PdCa5 in P-62m by HSE03 → density of states within about 0.2 eV of the Fermi level 0.653 states/eV per atom
Ti2Mo2N3 in C2/m by rSCAN → density of states within about 0.2 eV of the Fermi level 0.484 states/eV per atom
ScGeSe3 in Cmc21 by r2SCAN+rVV10 → density of states within about 0.2 eV of the Fermi level 0.232 states/eV per atom
Ta5Fe in P4/mmm by HSE06 → density of states within about 0.2 eV of the Fermi level 0.767 states/eV per atom, spin polarisation near the Fermi level 12.04 %, largest spin moment on one atom 2.534 μB
TiSc2O in Cmmm by r²SCAN → density of states within about 0.2 eV of the Fermi level 0.712 states/eV per atom, mean Fermi velocity 2.916 10⁵ m/s, Drude plasma energy (mean over directions) 3.379 eV, resistivity times mean free path, ρλ (mean over directions) 14.81 10⁻¹⁶ Ω m²
Ge2SiC in Pmm2, +1.5% biaxial strain in the (001) plane by WC → density of states within about 0.2 eV of the Fermi level 0.214 states/eV per atom, mean Fermi velocity 8.980 10⁵ m/s
BaCa in Fd-3m by HISS+SOC (remark: doubtful) → density of states within about 0.2 eV of the Fermi level 1.064 states/eV per atom, mean Fermi velocity 2.458 10⁵ m/s
TiHfSe2Te2 in P2/m, [010] axis strained uniaxially by +2% by HSE06+D3(BJ) → density of states within about 0.2 eV of the Fermi level 0.152 states/eV per atom, energy relative to the unstrained cell 3.237 meV/atom, uniaxial stress, positive in tension 1.984 GPa
AlZr6Ag in P4/mmm by WC → density of states within about 0.2 eV of the Fermi level 0.943 states/eV per atom
MoW2Nb2Ta in Cmmm by HSE06 → density of states within about 0.2 eV of the Fermi level 0.631 states/eV per atom
Ta3B2 in P4/mbm by PBEsol → density of states within about 0.2 eV of the Fermi level 0.276 states/eV per atom, shear modulus (Hill average) 197.3 GPa, Young's modulus (Hill average) 478.8 GPa, elastic constant C11 564.1 GPa, elastic constant C12 121.3 GPa, elastic constant C13 160.8 GPa
Zr3Ti3Sn2P in P-62m by PBEsol → density of states within about 0.2 eV of the Fermi level 0.400 states/eV per atom, shear modulus (Hill average) 74.25 GPa, Young's modulus (Hill average) 187.6 GPa, elastic constant C11 224.4 GPa, elastic constant C12 80.53 GPa, elastic constant C13 98.52 GPa
Hf2Y in R-3m by PBEsol → density of states within about 0.2 eV of the Fermi level 1.219 states/eV per atom, mean Fermi velocity 2.869 10⁵ m/s, shear modulus (Hill average) 38.65 GPa, Young's modulus (Hill average) 99.22 GPa, elastic constant C11 129.2 GPa, elastic constant C12 58.60 GPa
MnSrGe in P4/nmm, [001] axis strained uniaxially by -2% by WC → density of states within about 0.2 eV of the Fermi level 0.690 states/eV per atom, spin polarisation near the Fermi level -29.86 %, largest spin moment on one atom 2.204 μB; vs experiment: unstrained MnSrGe (P4/nmm): ordered moment 3.29 μB (powder, for Mn, neutron diffraction)
MnTlSn in I4mm by WC → density of states within about 0.2 eV of the Fermi level 0.711 states/eV per atom, mean Fermi velocity 4.943 10⁵ m/s, spin polarisation near the Fermi level -35.84 %, largest spin moment on one atom 3.386 μB
AlCuNi2 in Pmmm by r2SCAN+rVV10 → density of states within about 0.2 eV of the Fermi level 0.339 states/eV per atom, mean Fermi velocity 5.589 10⁵ m/s, Drude plasma energy (mean over directions) 5.456 eV, resistivity times mean free path, ρλ (mean over directions) 10.85 10⁻¹⁶ Ω m², energy relative to the P4/mmm structure 38.09 meV/atom
Ru2W3Ta in Cmmm, with the lattice vectors of TaW3Ag2 by r²SCAN → density of states within about 0.2 eV of the Fermi level 1.209 states/eV per atom, Drude plasma energy (mean over directions) 5.410 eV, resistivity times mean free path, ρλ (mean over directions) 7.682 10⁻¹⁶ Ω m²
Mo2ZrCN2 in I4mm, with the lattice vectors of ZrNb2CN2 by HSE06 → density of states within about 0.2 eV of the Fermi level 0.347 states/eV per atom
L12 Ni3Si, +4.5% shear, axes [110] and [001] by r²SCAN → density of states within about 0.2 eV of the Fermi level 0.544 states/eV per atom, mean Fermi velocity 1.596 10⁵ m/s, energy relative to the unstrained cell 9.801 meV/atom, shear stress 6.743 GPa
gamma'-MoC in P63/mmc, on the lattice of MoN by LDA → density of states within about 0.2 eV of the Fermi level 0.330 states/eV per atom
Ga3ZnY2 in P3m1 by LDA → density of states within about 0.2 eV of the Fermi level 0.521 states/eV per atom
MnZr2Ta in Immm by HSE06 → density of states within about 0.2 eV of the Fermi level 0.681 states/eV per atom, mean Fermi velocity 3.808 10⁵ m/s, shear modulus (Hill average) 65.20 GPa, Young's modulus (Hill average) 169.5 GPa, Poisson's ratio (Hill average) 0.300, longitudinal speed of sound in a polycrystal 4.895 km/s
Al6Zr2Sc in P6/mmm by PBEsol → density of states within about 0.2 eV of the Fermi level 0.371 states/eV per atom, shear modulus (Hill average) 78.18 GPa, Young's modulus (Hill average) 188.2 GPa, elastic constant C11 208.8 GPa, elastic constant C12 61.72 GPa, elastic constant C13 56.93 GPa
Ti4SiO in P2/m by rev-vdW-DF2 → density of states within about 0.2 eV of the Fermi level 0.964 states/eV per atom